Simulation summary

With PBEsol, we obtain for the (010) surface of orthorhombic Ir5 Ti6 (space group Cmmm) (19.0 Å thick layer) a specific surface energy of 2.15 J m⁻².

With r2SCAN+rVV10, we obtain for the (11-20) surface of rhombohedral Al1 In3 N4 (space group R-3m) (4.8 Å thick layer) a computed band-gap energy of 0.00 eV.

Calculations on a neutral Ti vacancy (next to 9 Al and 3 Ti) in Ti4NbAl5 (space group Cm) (30-atom cell, from the pure elements) with HSE06 (remark: doubtful: it includes the strain energy of another functional's geometry) yield a formation energy E_f of 2.11 eV.

Calculations on Se on the O site (Se_O) in rhombohedral Ni1 O6 Sr4 (space group R-3c) (dopant: Se, 4.17%) with LDA+U (remark: doubtful: the result may have an error that comes from the set-up or the analysis) yield a computed max. energy gap near E_F of 0.945 eV.

With LDA, we obtain for the (110) surface of tetragonal Al3 Au1 Ru2 (space group P4/mmm) (4.3 Å thick layer) a workfunction of 5.03 eV.

With r2SCAN, we obtain for the (100) surface of double perovskite Sr2CuOsO6 (8.0 Å thick layer) an electron affinity (EA) of 4.49 eV.

With r2SCAN, we obtain for the (11-20) surface of rhombohedral Hf1 N4 Ti1 V2 (space group R3m) (7.5 Å thick layer) a workfunction of 3.33 eV.

With r2SCAN, we obtain for a neutral V vacancy (6-fold site) in V5GaGe2 (space group C2/c) (32-atom cell) a mean density of states in a window of roughly ±0.4 eV centred on E_F of 0.795 states/eV per atom.

With HSE06, we obtain for the (101) surface of tetragonal Ga3 Nb5 (space group I4/mcm) (6.8 Å thick layer) a computed band-gap energy of 0.00 eV. Experimentally, bulk Ga3 Nb5 (tetragonal, I4/mcm) has a band gap of 0 eV (a metal, no gap).

Calculations on the (10-10) surface of hexagonal Al3 Nb2 Ru1 (space group P63/mmc) (13.4 Å thick layer) with r2SCAN yield a mean distance to the closest neighbouring atom of 2.622 Å, a slab thickness d between the centres of the outermost atoms of 12.20 Å and a shortest interatomic distance d_min of 2.486 Å.

With r2SCAN, we obtain for LiO3 (space group Imm2) a mean density of states in a window of roughly ±0.2 eV centred on E_F of 0.187 states/eV per atom and a Fermi-surface average of v_F of 3.559 10⁵ m/s.

Calculations on a neutral Cl interstitial in RbLi2YCl6 (space group R-3) (40-atom cell, from the pure elements) with r2SCAN (remark: doubtful: it includes the strain energy of another functional's geometry) yield a formation energy E_f of 0.76 eV.

With r2SCAN, we obtain for Ni on the Pt site (Ni_Pt) in trigonal Ag1 In3 Ir1 Pt1 Y3 (space group P3) (1 out of 6) a mean density of states in a window of roughly ±0.4 eV centred on E_F of 0.534 states/eV per atom.

Calculations on the (101) surface of tetragonal Ga2 Mo2 Ti1 (space group P4/mbm) (9.1 Å thick layer) with r2SCAN yield a mean distance to the closest neighbouring atom of 2.550 Å, a slab thickness d between the centres of the outermost atoms of 7.978 Å and a shortest interatomic distance d_min of 2.478 Å.

With PBEsol, we obtain for a neutral Sr interstitial in Sr2SnO4 (space group Pbam) (28-atom cell) (remark: doubtful) a computed max. energy gap near E_F of 0.561 eV. As measured, undoped Sr2SnO4 (Cmce) has an optical gap of 4.6 eV (roughly, at an unstated temperature, by optical absorption).

Calculations on neutral Te on the Zr site (Te_Zr) in triclinic Hf1 Nb1 Te8 Zr2 (space group P-1) (24-atom host supercell, chemical potentials taken from the elemental phases) with r2SCAN+D3(BJ) yield a formation energy E_f of 4.17 eV.

With PBEsol, we obtain for orthorhombic Hf2 Zn3 (space group Cmcm) a mean atomic volume of 16.8 Å3/atom.

Calculations on monoclinic Au1 In3 Sr2 (space group Cm) with r2SCAN yield a mean atomic volume of 28.1 Å3/atom.

With r2SCAN+rVV10, we obtain for the (110) surface of Cr4Rh4Ni5 (space group I4/m) (6.5 Å film) a workfunction of 4.32 eV.

With N12, we obtain for tetragonal Cu2 Mn4 Ni5 Pd1 (space group I4mm) (remark: doubtful: it includes the strain energy of another functional's geometry) a ΔE_mix vs. P4/mmm Mn2Pd3Cu and P4/mmm Mn2Ni3Cu of 19.09 meV atom⁻¹.

With HSEsol, we obtain for a (100) slab of Ag3 Au2 (ca. 10 Å thick, outermost silver exchanged for zinc) a computed band-gap energy of 0.00 eV.

Calculations on the (110) surface of ceria (CeO2) (space group Fm-3m) (9.5 Å film) with HSE06 yield an electron affinity (EA) of 2.45 eV. In experiments on CeO2 (Fm-3m), the electron affinity is 4 eV (from conduction band minimum versus vacuum).

Calculations on N substituting for O in MoOCl4 (space group I4) (1 in 4) with LDA yield a net μ_spin per cell of 1 μ_B and a largest on-site spin moment of 0.204 μ_B.

With r2SCAN, we obtain for P on the Se site (P_Se) (next to 3 Cr and 1 In) in tetragonal Co1 Cr4 In1 Se8 (space group I-4m2) (1 out of 16) (remark: doubtful: it includes the strain energy of another functional's geometry) a substitution energy of 0.80 eV.